DFT results

With PBE, we obtain for SnGe3O4 in #6 a directional harmonic mean hole mass ⟨1/mh*⟩⁻¹ of 0.577 m0.
With LDA, we obtain for chalcopyrite zinc tin diphosphide in #122 (+2.4% isotropic strain within the (100) plane) a directional harmonic mean hole mass ⟨1/mh*⟩⁻¹ of 0.115 m0.
Calculations on titanium orthosilicate (TiSiO4) in #216 (using the GeSiO4 cell parameters) with PBE (remark: doubtful) yield a directional harmonic mean hole mass ⟨1/mh*⟩⁻¹ of 1.604 m0.
With PBE, we obtain for Pb5SSe4 in #139 a directional harmonic mean hole mass ⟨1/mh*⟩⁻¹ of 0.116 m0.
With r2SCAN+D3(BJ), we obtain for Ga5In3Se6S2 in #156 (+1% isotropic strain within the (0001) plane) a directional harmonic mean hole mass ⟨1/mh*⟩⁻¹ of 0.325 m0, a total energy per atom referenced to zero strain of 1.640 meV per atom and a mean in-plane normal stress in the tension-positive convention of 1.092 GPa.
With PBE, we obtain for Y2MgTe4 in #187 (+1% isotropic strain within the (0001) plane) a directional harmonic mean hole mass ⟨1/mh*⟩⁻¹ of 0.748 m0, a total energy per atom referenced to zero strain of 1.405 meV per atom and a mean in-plane normal stress in the tension-positive convention of 0.556 GPa.
Calculations on Cd2MgTe3 in #156 (ε_[11-20] = -1.2%, uniaxial) with PBEsol yield a directional harmonic mean hole mass ⟨1/mh*⟩⁻¹ of 0.241 m0, a total energy per atom referenced to zero strain of 0.647 meV per atom and a uniaxial stress (tension positive) of -0.464 GPa.
With rev-vdW-DF2, we obtain for scheelite hafnium germanate (+3% isotropic strain within the (001) plane) (remark: doubtful) a directional harmonic mean hole mass ⟨1/mh*⟩⁻¹ of 0.912 m0.
With PBE, we obtain for γ-Ge3N4 in Fd-3m (remark: doubtful) a directional harmonic mean hole mass ⟨1/mh*⟩⁻¹ of 0.782 m0.
With PBE, we obtain for fluorite calcium difluoride (-0.5% isotropic strain within the (111) plane) a directional harmonic mean hole mass ⟨1/mh*⟩⁻¹ of 1.842 m0, a total energy per atom referenced to zero strain of 0.267 meV per atom and a mean in-plane normal stress in the tension-positive convention of -0.615 GPa.
With PBEsol, we obtain for AlIn4P5 in #160 a directional harmonic mean hole mass ⟨1/mh*⟩⁻¹ of 0.172 m0.
With PBE+D4, we obtain for In2TeSe in #8 (ε_[100] = -0.8%, uniaxial) (remark: doubtful: the gap is so narrow that the bands may be inverted) a directional harmonic mean hole mass ⟨1/mh*⟩⁻¹ of 0.092 m0.
With GFN1-xTB (tight binding), we obtain for WMoS2Se2 in P-3m1 (+1% uniaxial strain along [1-100], other dimensions held) (remark: doubtful: it relaxed to a cell whose proportions differ from the given one's by over 8%) a directional harmonic mean hole mass ⟨1/mh*⟩⁻¹ of 0.952 m0, a total energy per atom referenced to zero strain of 0.920 meV per atom and a uniaxial stress (tension positive) of 1.584 GPa.
With LDA, we obtain for Ca3S2Se in #187 a directional harmonic mean hole mass ⟨1/mh*⟩⁻¹ of 0.664 m0.
Calculations on GeSnO4 in P-421m with PBE (remark: doubtful: the gap is so narrow that the bands may be inverted) yield a directional harmonic mean hole mass ⟨1/mh*⟩⁻¹ of 1.593 m0.
With r2SCAN, we obtain for Ag3TlSe2 in #12 (-2.4% isotropic strain within the (001) plane) (remark: doubtful) a directional harmonic mean hole mass ⟨1/mh*⟩⁻¹ of 0.349 m0.
With PBEsol, we obtain for Cd4MgSe2Te3 in #119 (ε_[110] = +0.75%, uniaxial) a directional harmonic mean hole mass ⟨1/mh*⟩⁻¹ of 0.210 m0, a total energy per atom referenced to zero strain of 0.120 meV per atom and a uniaxial stress (tension positive) of 0.197 GPa.
Calculations on a sheet of ZrSSe (+1.5% biaxial strain in its plane) with r2SCAN yield a directional harmonic mean hole mass ⟨1/mh*⟩⁻¹ of 0.244 m0, a total energy per atom referenced to zero strain of 4.909 meV per atom and an average in-plane stress (tensile positive) of 1.296 N/m.
With PBEsol, we obtain for HfAl2CaO6 in #44 (ε_[100] = +2.4%, uniaxial) a directional harmonic mean hole mass ⟨1/mh*⟩⁻¹ of 1.259 m0, a total energy per atom referenced to zero strain of 4.675 meV per atom and a uniaxial stress (tension positive) of 6.545 GPa.
Calculations on MoSeTe in #187 with PBE (remark: doubtful) yield a directional harmonic mean hole mass ⟨1/mh*⟩⁻¹ of 0.948 m0.
Calculations on ZnCd3Te2Se2 in #35 (under uniaxial strain of +1.5% in the [010] direction, other dimensions fixed) with LDA yield a directional harmonic mean hole mass ⟨1/mh*⟩⁻¹ of 0.114 m0 and a uniaxial stress (tension positive) of 1.240 GPa.
Calculations on BScN2 in P-4m2 with LDA yield a directional harmonic mean hole mass ⟨1/mh*⟩⁻¹ of 1.286 m0.
With PBE, we obtain for CsCl-type caesium hydride in #221 a directional harmonic mean hole mass ⟨1/mh*⟩⁻¹ of 0.486 m0.
Calculations on Si2CO6 in C2 (+1% uniaxial strain along [010]) with PBE yield a directional harmonic mean hole mass ⟨1/mh*⟩⁻¹ of 2.671 m0, a total energy per atom referenced to zero strain of 0.332 meV per atom and a uniaxial stress (tension positive) of 1.285 GPa.
Calculations on PbHfSr2O6 in #123 with vdW-DF-cx yield a directional harmonic mean hole mass ⟨1/mh*⟩⁻¹ of 0.664 m0.
Calculations on alpha-sodium cobalt oxide (external pressure of 15 GPa) with LDA (VWN) yield a directional harmonic mean hole mass ⟨1/mh*⟩⁻¹ of 3.494 m0.
Calculations on Mo3WS8 in #187 with r2SCAN+rVV10 yield a directional harmonic mean hole mass ⟨1/mh*⟩⁻¹ of 0.769 m0, an isotropic shear modulus μ (Hill approximation) of 40.54 GPa, a modulus of elasticity (Hill average) of 98.73 GPa, a C11 of 238.2 GPa and a C12 of 60.59 GPa.
With PBE+D3, we obtain for potassium aurate(III) (KAuO2) in #63 (ε_[001] = -1%, uniaxial) (remark: doubtful) a directional harmonic mean hole mass ⟨1/mh*⟩⁻¹ of 2.509 m0.
With LDA, we obtain for a 2D sheet of Sn2SeTe a directional harmonic mean hole mass ⟨1/mh*⟩⁻¹ of 0.096 m0.
Experimentally, WS2 (single layer, P63/mmc) has a hole mass of 0.4 m_e (monolayer, film, 110 K, ARPES). Calculations on 2H-WS2 in P63/mmc with r2SCAN+rVV10 yield a directional harmonic mean hole mass ⟨1/mh*⟩⁻¹ of 0.654 m0.
Calculations on NaLiO in #129 with PBEsol (remark: doubtful) yield a directional harmonic mean hole mass ⟨1/mh*⟩⁻¹ of 1.420 m0.
Calculations on orthorhombic CaTiO3 in Pnma (+2% biaxial strain in the (001) plane, other dimensions held) with PBEsol (remark: doubtful) yield a directional harmonic mean hole mass ⟨1/mh*⟩⁻¹ of 1.856 m0.